Computed values

When rhombohedral KPrCdS₃ in No. 160 is calculated with HSE06 (remark: 4f levels left out), the computed energy gap is 3.07 eV. We ran r2SCAN on cubic Co₁₂Pt₁₇ in No. 217 and found that its magnetic moment per atom is 1.10 Bohr magnetons per atom. We ran AMSET without the carriers' screening of phonons (r²SCAN's bands fitted to HSE06's, with spin-orbit coupling) on trigonal Cs₂NaSn₃Sb₃ in No. 156 (temperature: 600, bands: hse06, carriers: electrons, doping: 19) and found that its Seebeck coefficient calculated with AMSET at 600 K and an electron concentration of 10¹⁹ cm⁻³ is -401 μV/K, its AMSET-calculated power factor (PF) at 600 K, maximised over electron concentration is 35.4 μW/(cm K²), its peak n-type thermoelectric power factor S²σ at 600 K along the most favorable axis, from AMSET is 49.3 μW/(cm K²), its n-type power factor anisotropy at 600 K (AMSET, best-axis peak over worst-axis value at the same doping) is 6.3 and its zT_max (n-type, 600 K, assumed κ_lat) is 1.20. When NiAs-type manganese telluride is calculated with r²SCAN+U, the bulk modulus is 54 GPa. Measurements on MnTe (P63/mmc) find a bulk modulus of 54 GPa. When CaNi4Sn2 in I4/mcm is calculated with r2SCAN, the computed energy gap is 0.00 eV. When tetragonal In₃Ga₃As₂P₄ in No. 122 is calculated with r2SCAN, the bulk modulus is 73 GPa. We ran r²SCAN, from the optical spectrum on hexagonal Li₂MgGa₄ in No. 194 and found that its intraband plasma frequency is 4.15 eV. When cubic KPo₄Te₃ in No. 221 is calculated with r2SCAN, the minimum plasma energy over polarizations is 8.75 eV, the principal plasma energy ratio ħω_p,mid/ħω_p,max is 1, the flat-surface solar absorptance is 5 %, the light transmittance τ_v of a layer of thickness 10 nm under daylight illumination is 46 %, the plasmonic FOM (−Re ε/Im ε) at 633 nm is 7.93 and the reflectivity at 633 nm is 95 %. When orthorhombic YTcRu in No. 63 is calculated with r²SCAN with the coupling to phonons, the linear specific heat coefficient γ_el (r2SCAN, incl. any SOC correction) is 8.61 mJ/(mol K²). We ran r²SCAN+U on monoclinic Lu₂CrSbO₇ in No. 15 and found that its atomic volume is 11.7 Å³ per atom. When rhombohedral Ga₂SnSe₃ in No. 160 is calculated with r²SCAN+rVV10 with independent particles and HSE06's gap, at long wavelengths, the long-wavelength birefringence in the independent-particle approximation is 0.090 and the independent-particle refractive index in the long-wavelength limit is 2.77. When monoclinic PdRe₂O₈ in No. 15 is calculated with derived from G₀W₀@r²SCAN, the computed G0W0 direct quasiparticle gap is 3.28 eV. We ran r2SCAN on tetragonal ReGaSi in No. 129 and found that its magnetic moment per atom is 0.00 Bohr magnetons per atom. When hexagonal CoBe₃Al₂ in No. 194 is calculated with PBEsol, the formation enthalpy is -0.27 eV/atom. We ran r2SCAN on the (110) surface of 3C-SiC in F-43m and found that its γ_surf is 3.19 J m⁻². When SiC (hexagonal, P63mc) is measured, the mean surface energy is 3 J/m². When the (011) surface of CuC2H6SeCl in P21/c is calculated with r²SCAN+rVV10, the γ_surf is 0.21 J m⁻². We ran r2SCAN on PtZn4 in Cm and found that its theoretical density is 10.32 g cm⁻³, its decomposition energy (negative if stable) is 22 meV atom⁻¹, its crystal binding energy relative to isolated atoms is 2.65 eV/atom and its electronic density of states at the Fermi level N(E_F) is 0.27 per eV per atom. When Rb5O in P4/mbm (spin-orbit: if heavy) is calculated with phonons alone in r²SCAN, at 300 K (remark: relaxed again to a volume 9% larger than its try's), the intrinsic (phonon-limited) resistivity ρ_e-ph at room temperature (r²SCAN plus SOC correction, if any) is 12.92 μΩ cm and the conduction-electron mean free path at room temperature calculated with r2SCAN plus any correction for spin-orbit interaction is 32.9 nm. We ran r2SCAN on Ba2C3 in C2/m and found that its theoretical density is 4.96 g cm⁻³, its decomposition energy (negative if stable) is 37 meV atom⁻¹ and its crystal binding energy relative to isolated atoms is 5.48 eV/atom. When triclinic LiAuGe₂Cl₆ in No. 1 is calculated with r2SCAN, the magnetic moment per atom is 0.00 Bohr magnetons per atom. When orthorhombic LiCuSi in No. 62 is calculated with r2SCAN, the minimum plasma energy over polarizations is 3.96 eV, the principal plasma energy ratio ħω_p,mid/ħω_p,max is 0.87, the flat-surface solar absorptance is 31 %, the light transmittance τ_v of a layer of thickness 10 nm under daylight illumination is 25 %, the plasmonic FOM (−Re ε/Im ε) at 532 nm is 0.89 and the reflectivity at 532 nm is 70 %. We ran r2SCAN on the (110) facet of sulvanite-type Cu₃NbTe₄ and found that its γ_surf is 0.54 J m⁻². We ran Boltzmann equation in r²SCAN+rVV10 on Cd2ZnAsI3 in Pm and found that its ratio of coherence conductivity κ_c to total lattice thermal conductivity κ_L at room temperature (BTE with the r2SCAN functional) is 12.43 %, its r2SCAN Boltzmann-transport lattice thermal conductivity anisotropy (highest/lowest direction) at room temperature is 2.04, its lowest principal lattice thermal conductivity at room temperature from the phonon Boltzmann equation with r2SCAN force constants is 0.39 W/(m·K), its average relative linewidth ⟨Γ/ω⟩ at room temperature from the r2SCAN phonon Boltzmann equation is 5.71 % and its Tr(κ_L)/3 at room temperature from DFT (r2SCAN) and the Boltzmann transport equation is 0.62 W/(m·K). We ran r2SCAN on monoclinic NbMn₂P₁₂ in No. 15 and found that its magnetic moment per atom is 0.00 Bohr magnetons per atom. We ran r2SCAN on zircon-type bismuth vanadate and found that its phononic thermal conductivity κ_ph parallel to the crystallographic a axis at room temperature from the BTE at the r2SCAN level is 1.60 W/(m·K), its b-axis lattice thermal conductivity at room temperature from the Boltzmann transport equation with r2SCAN is 1.60 W/(m·K), its phonon thermal conductivity along the c axis at room temperature from r2SCAN Boltzmann transport calculations is 2.50 W/(m·K), its Λ at κ_cum/κ_L = 0.5 (r2SCAN phonon BTE, 300 K) is 3.9 nm, its Tr(κ_L)/3 of the isotopically pure material at room temperature (BTE, r2SCAN functional) is 1.90 W/(m·K) and its proportion of heat-carrying phonon scattering due to four-phonon interactions in an r2SCAN BTE calculation at room temperature is 17.8 %. In the lab, BiVO4 (C2/c) shows a thermal conductivity of 1.74 W/(m K) (polycrystal, 96% dense, 295 K, laser flash diffusivity with DSC heat capacity). We ran PBEsol on monoclinic MnCoP₈ in No. 15 and found that its formation enthalpy is -0.44 eV/atom. We ran r²SCAN+rVV10 on rhombohedral CdInPS in No. 160 (temperature: 300, grain: 20) and found that its κ_L along the highest-κ direction at room temperature (r2SCAN, BTE) is 17.56 W/(m·K), its Tr(κ_L)/3 of the isotopically pure material at room temperature (BTE, r2SCAN functional) is 17.74 W/(m·K), its proportion of heat-carrying phonon scattering due to four-phonon interactions in an r2SCAN BTE calculation at room temperature is 26.6 %, its Λ at κ_cum/κ_L = 0.5 (r2SCAN phonon BTE, 300 K) is 175.4 nm, its phononic thermal conductivity κ_ph parallel to the crystallographic a axis at room temperature from the BTE at the r2SCAN level is 17.56 W/(m·K) and its b-axis lattice thermal conductivity at room temperature from the Boltzmann transport equation with r2SCAN is 17.56 W/(m·K). When orthorhombic PdSeS in No. 19 is calculated with r²SCAN+rVV10, the theoretical density is 5.86 g cm⁻³, the decomposition energy (negative if stable) is 14 meV atom⁻¹ and the crystal binding energy relative to isolated atoms is 3.73 eV/atom. When Mg3HgTe4 in I-42m (temperature: 300) is calculated with Boltzmann equation in r²SCAN+rVV10, the Tr(κ_L)/3 at room temperature from DFT (r2SCAN) and the Boltzmann transport equation is 1.90 W/(m·K), the lowest principal lattice thermal conductivity at room temperature from the phonon Boltzmann equation with r2SCAN force constants is 1.78 W/(m·K), the r2SCAN Boltzmann-transport lattice thermal conductivity anisotropy (highest/lowest direction) at room temperature is 1.10, the mode-averaged phonon linewidth normalized by frequency at room temperature in r2SCAN with van der Waals corrections is 1.9 % and the ratio of coherence conductivity κ_c to total lattice thermal conductivity κ_L at room temperature (BTE with the r2SCAN functional) is 4.12 %. We ran r2SCAN on MgZnO2 in P-4m2 (temperature: 300) and found that its κ_L along the highest-κ direction at room temperature (r2SCAN, BTE) is 47.18 W/(m·K), its Tr(κ_L)/3 of the isotopically pure material at room temperature (BTE, r2SCAN functional) is 46.48 W/(m·K), its proportion of heat-carrying phonon scattering due to four-phonon interactions in an r2SCAN BTE calculation at room temperature is 5.7 %, its Λ at κ_cum/κ_L = 0.5 (r2SCAN phonon BTE, 300 K) is 90.6 nm, its phononic thermal conductivity κ_ph parallel to the crystallographic a axis at room temperature from the BTE at the r2SCAN level is 47.18 W/(m·K) and its b-axis lattice thermal conductivity at room temperature from the Boltzmann transport equation with r2SCAN is 47.18 W/(m·K). When orthorhombic Mg₂TaN₃ in No. 36 is calculated with r2SCAN, the ion-clamped dielectric constant is 4.89, the lowest optical phonon frequency ω_opt(Γ) is 136 cm^-1, the highest Γ-point phonon frequency including LO–TO splitting is 873 cm^-1 and the mean infrared-active phonon frequency is 446 cm^-1. When LiCu3HfTiO6 in C2 is calculated with r²SCAN+U, the formation enthalpy is -2.29 eV/atom.